HSEsol gives TiZrHf₂O₈ (Pmm2) (at a pressure of 4.5 GPa) a calculated smallest direct gap of 4.456 eV. HSEsol gives zinc blende titanium monocarbide a calculated smallest direct gap of 1.048 eV. LDA gives ordered MoSe₁.₅Te₀.₅ (P3m1) (+2.4% uniaxial deformation along [11-20], cell otherwise fixed) a calculated smallest direct gap of 0.990 eV. Experimentally, MoSe1.5Te0.5 (alloy, P63/mmc) has an optical gap of 1.42 eV (1 layer, photoluminescence peak). HSE06 predicts that CdPbSeTe (R3m) (at a pressure of 3 GPa) has a calculated smallest direct gap of 1.301 eV. PBE gives ordered In₀.₄Ga₀.₆As (R3m) (+2% isotropic strain within the (0001) plane) (remark: doubtful: the gap is so narrow that the bands may be crossed or inverted) a calculated smallest direct gap of 0.017 eV. Measurements on In0.4Ga0.6As (alloy, F-43m) find a band gap of 0.9 eV (polycrystal, direct, n-type, extrapolated to 0 K, optical absorption). HSE06@PBE gives ZnCa₂N₂ (I4/mmm) (-2.4% uniaxial deformation along [110]) a calculated smallest direct gap of 1.913 eV. Experiment gives unstrained ZnCa2N2 (crystalline ZnCa2N2, I4/mmm) a smallest direct gap of 1.9 eV (powder). r2SCAN0 gives B₄AsN₃ (P-43m) a calculated smallest direct gap of 2.440 eV. HSE06@PBE gives NbLi₇O₆ (R3) (+2% isotropic strain within the (10-10) plane) a calculated smallest direct gap of 6.029 eV. HSE06 predicts that GaAl₂LaO₆ (R3) (lattice fixed to that of InAl₂GaO₆) has a calculated smallest direct gap of 6.165 eV. LDA gives SnZn₂GeO₆ (R3) (+3% equibiaxial strain in (0001), other strain components zero) a calculated smallest direct gap of 0.594 eV. PBE+D3(BJ) predicts that ordered WSe₁.₅Te₀.₅ (P-3m1) has a calculated smallest direct gap of 0.951 eV. B3PW91 predicts that PbGeCSi (P3m1) (-3.6% biaxial strain in the (0001) plane) (remark: doubtful: the step to a band edge, which was taken from another method's bands, may not hold here) has a calculated smallest direct gap of 0.372 eV. PBE0@PBE gives Al4Te2SeS (P3m1) a calculated smallest direct gap of 2.593 eV. HSE06@PBE predicts that B₆N₅P (Cm) (+2% equibiaxial strain in (010), other strain components zero) has a calculated smallest direct gap of 2.952 eV. PBE0@PBE gives Al3PAsSb (P3m1) a calculated smallest direct gap of 2.062 eV. HSE06@PBE gives SiGeP₂O (P2₁) a calculated smallest direct gap of 2.233 eV. PBE predicts that SrScCuS3 (Cmcm) (on the lattice of SrLuCuS3) has a calculated smallest direct gap of 1.133 eV. rSCAN gives SiCO₄ (P2₁) a calculated smallest direct gap of 7.370 eV. PBE0 predicts that rhombohedral barium titanium oxide (+3% equibiaxial strain in (0001), other strain components zero) has a calculated smallest direct gap of 5.284 eV. In the lab, unstrained BaTiO3 (tetragonal, P4mm) shows a smallest direct gap of 3.13 eV (single crystal, 298 K, from k^2 extrapolation, optical absorption edge). HSEsol predicts that TiLaAgO₄ (I4mm) has a calculated smallest direct gap of 3.717 eV. HSE06@PBE gives LiCs₂SbI₆ (Fm-3m) (+1.5% equibiaxial strain in (001), other strain components zero) a calculated smallest direct gap of 2.887 eV. HSE06@PBE gives Ge2CO2 (I-4m2) (-3% biaxial strain in the (001) plane, other dimensions held) a calculated smallest direct gap of 2.938 eV. PBEsol gives Zr₃SiO₈ (P2/m) a calculated smallest direct gap of 2.603 eV. r2SCAN gives SnHf₂O₆ (I4/mmm) (at a pressure of 4 GPa) a calculated smallest direct gap of 2.711 eV.